Crystal; Space group; System; Functional; Remark; Result; measured
HfAl2SrO6; I-42m; -; HSE06@PBE; -; calculated band gap 5.06 eV; -
FeEu3O; Pm-3m; with the lattice vectors of Eu3GaO; GGA-PBE; doubtful; "D(E) averaged from about 0.2 eV below to about 0.2 eV above E_F 2.777 states/eV per atom; spin polarization ratio near the Fermi energy 21.50 %"; -
GeSi3O8; C2; +2% (100) biaxial strain, out-of-plane dimension fixed; HSE06@PBE; -; calculated band gap 6.91 eV; -
Pt2GeSi; Pmma; +2% (001) biaxial strain, out-of-plane dimension fixed; GGA-PBEsol; -; "D(E) averaged from about 0.2 eV below to about 0.2 eV above E_F 0.184 states/eV per atom; mean in-plane normal stress in the tension-positive convention 6.501 GPa"; -
NbHfSr2O6; P4/mmm; at 9 GPa; PET-OMat-S (machine-learned potential); -; mean atomic volume 13.3 Å³ per atom; -
NiW; R-3m; -; GGA-PBE; -; "D(E) averaged from about 0.2 eV below to about 0.2 eV above E_F 1.082 states/eV per atom; mean Fermi velocity ⟨v_F⟩ 4.273 10⁵ m/s"; -
Ni2NH; P-4m2; at 8 GPa; GGA-PBEsol; -; mean Fermi velocity ⟨v_F⟩ 1.823 10⁵ m/s; -
AuCuSb; P4/nmm; -; r²SCAN; doubtful: it includes the strain energy of another functional's geometry; formation energy 0.16 eV/atom; -
Al2GaIn2Sb5; R3m; +1% uniaxial deformation along [1-100]; PBE+D3; -; mean atomic volume 32.5 Å³ per atom; -
BiF3; Pnma; -; GGA-PBE; -; maximum first-shell bond length around fluorine 3.005 angstrom; -
AuInSb2; P-4m2; with the lattice vectors of InGaSb2; PET-MAD-S 1.6 (machine-learned potential); -; bulk modulus K 50 GPa; -
InGaAl2O6; R3; -; MACE-MPA-0 (machine-learned potential); -; "Hill-averaged shear modulus G_H 98.41 GPa; isotropic Young's modulus in the Voigt–Reuss–Hill (VRH) scheme 252.2 GPa; elastic stiffness coefficient c11 364.6 GPa; elastic stiffness coefficient c12 155.1 GPa; elastic stiffness coefficient c13 102.9 GPa; elastic stiffness coefficient c33 297.5 GPa"; -
W3Ta2CN4; P-6m2; biaxially strained by +2% in the (11-20) plane; r²SCAN; -; calculated band gap 0.00 eV; -
2H-SiC; P63mc; -0.75% uniaxial strain along [11-20]; GGA-PBEsol; -; static dielectric constant 10.6; unstrained SiC (4H, P63mc): static permittivity 10 (300 K)
FeNaO2; R-3m; ferromagnetic order; LDA; doubtful; "D(E) averaged from about 0.4 eV below to about 0.4 eV above E_F 0.622 states/eV per atom; spin polarization ratio near the Fermi energy -95.36 %"; -
Ni2PdRuGe4; Pm; biaxially strained by -1.5% in the (001) plane; GGA-PBEsol; -; "D(E) averaged from about 0.2 eV below to about 0.2 eV above E_F 0.298 states/eV per atom; E(ε) − E(0) 4.907 meV atom⁻¹; mean in-plane normal stress in the tension-positive convention -3.624 GPa"; -
MnFe3Pt2Pd2; Pmmm; -; AM05; -; "D(E) averaged from about 0.2 eV below to about 0.2 eV above E_F 1.136 states/eV per atom; spin polarization ratio near the Fermi energy -42.40 %; largest local magnetic moment (spin contribution) 3.202 μ_B"; -
TaWMo2; P2/m; +1% biaxial strain in the (001) plane; PBEsol+SOC; -; "D(E) averaged from about 0.2 eV below to about 0.2 eV above E_F 0.415 states/eV per atom; mean Fermi velocity ⟨v_F⟩ 7.023 10⁵ m/s"; -
VRb2As; P2_12_12_1; -; GGA-PBE; -; mean atomic volume 43.4 Å³ per atom; -
Pb2HfTiO6; P4/mmm; -; GGA-PBEsol; -; bulk modulus K 185 GPa; -
GaB3N3P; Pmm2; at 2 GPa; HSE06@PBE; -; calculated band gap 2.50 eV; -
Bi5SbSe4Te5; Cm; biaxially strained by -2.4% in the (001) plane; HSE06@PBE; -; calculated band gap 0.50 eV; -
VTiO4; I-4m2; initial space group: Pmn21; LDA; -; magnetization M 0.13 μB per atom; -
FeMoCa2Si2; P-4m2; at 3 GPa; GGA-PBEsol; -; calculated band gap 0.00 eV; -
Ti2NiMnO6; R3; -; PBE+U; -; mean atomic volume 10.8 Å³ per atom; -
TiSnBa2O6; P4/mmm; +0.5% uniaxial deformation along [100]; GGA-PBE; -; calculated band gap 1.27 eV; -
Sc2GeHfO7; Cm; +2% (001) biaxial strain, out-of-plane dimension fixed; r²SCAN; -; "average nearest-neighbor distance 1.894 angstrom; shortest bond length from Ge to its first coordination sphere 1.737 angstrom; maximum first-shell bond length around germanium 1.810 angstrom"; -
CaCd; Pm-3m; on the lattice of SrCd; LDA; -; "D(E) averaged from about 0.2 eV below to about 0.2 eV above E_F 0.801 states/eV per atom; mean Fermi velocity ⟨v_F⟩ 6.158 10⁵ m/s"; -
PbSrGeO4; P2_12_12_1; -; PET-MAD-S 1.6 (machine-learned potential); -; mean atomic volume 15.7 Å³ per atom; -
BiZnPbI; P-6m2; -; rev-vdW-DF2; -; mean atomic volume 34.9 Å³ per atom; -
ZnMgO2; Pm; biaxially strained by -1.5% in the (001) plane; LDA; -; calculated E_g (direct) 1.817 eV; ZnMgO2 (alloy, P63mc): band gap 4.5 eV (film)
Pd3Cu3Sb2; I-4m2; -; GGA-PBEsol; -; "D_calc 10.37 g/cm3; average nearest-neighbor distance 2.683 angstrom; a-axis length 3.954 angstrom; length of lattice vector c 15.43 angstrom; mean bond length between the Cu site and its 12 nearest neighbours 2.765 angstrom"; -